First-principles data

CaTaGe (P4/nmm) / MS1 / calculated bandgap energy 0.00 eV
MnTe2 (P-3m1) / PBEsol+SOC / calculated bandgap energy 0.00 eV
ordered In$_{0.25}$Al$_{0.75}$P$_{0.75}$As$_{0.25}$ (Amm2), at 1 GPa / DD-RSH-CAM / calculated bandgap energy 1.59 eV
LaNiCuSi2 (I-4m2), on the lattice of ZrNiCuSi2 / HSE / calculated bandgap energy 0.00 eV
YZrC$_2$ (P4/mmm) / HSE / calculated bandgap energy 0.00 eV
Hf$_2$AlN MAX phase (P6$_3$/mmc) / HSE / calculated bandgap energy 0.00 eV
LaGaSe$_2$ (P2$_1$), at 4 GPa / HISS+SOC / calculated bandgap energy 1.25 eV
CaSc$_2$ZrO$_6$ (R3), at 5 GPa / HSE / calculated bandgap energy 6.15 eV
MoIr$_2$Al (P4/mmm) / SCAN+rVV10 / calculated bandgap energy 0.00 eV
ordered InP$_{0.75}$Sb$_{0.25}$ (R3m), on the lattice of In4P3As / HSE / calculated bandgap energy 0.18 eV
PbSnTe$_2$ (R3m), -2.4% uniaxial strain along [1-100] / r2SCAN+rVV10 (remark: doubtful: the gap is so narrow that the bands may be crossed or inverted) / calculated bandgap energy 0.14 eV
Ta$_6$AgSn (Pm$\bar{3}$) / HSE / calculated bandgap energy 0.00 eV
HfSn2 (Cmcm), -0.75% biaxial strain in the (001) plane / HSE / calculated bandgap energy 0.00 eV
monoclinic barium bismuthate (C2/m), -2% biaxial strain in the (001) plane / r2SCAN+SOC / calculated bandgap energy 0.28 eV
LaRh3Ga2 (P6/mmm) / r2SCAN+SOC / calculated bandgap energy 0.00 eV
ReMoS3Te (P3m1), at 3 GPa / vdW-DF3-opt1 / calculated bandgap energy 0.00 eV
hexagonal zinc telluride (P6$_3$mc), +3.6% shear strain between [1-100] and [11-20] / DD-r2SCANH / calculated bandgap energy 2.37 eV [measured: ZnTe (P63mc): band gap 2.3 eV (nanostructure, micro-photoluminescence of single nanowires at room temperature)]
Hf$_3$SSe$_5$ (P31m) / B3PW91 / calculated bandgap energy 1.66 eV
B$_2$NP (Pmc2$_1$), -3.6% biaxial strain in the (100) plane, other dimensions held / optB88-vdW / calculated bandgap energy 0.86 eV
K$_2$BiF$_6$ (P$\bar{3}$m1) / HSE / calculated bandgap energy 0.00 eV
ordered YClI$_{1.5}$Br$_{0.5}$ (P1), on the lattice of Sc2Cl2I3Br / HSE06+D3(BJ) / calculated bandgap energy 3.14 eV
Ti$_4$Ru (R$\bar{3}$m) / SCAN / calculated bandgap energy 0.00 eV
ordered Hf$_{0.5}$Zr$_{0.5}$STe (Cm), +2% biaxial strain in the (100) plane, other dimensions held / v2-sregTM / calculated bandgap energy 0.19 eV
LuAu2Si2 (I4/mmm) / HSE / calculated bandgap energy 0.00 eV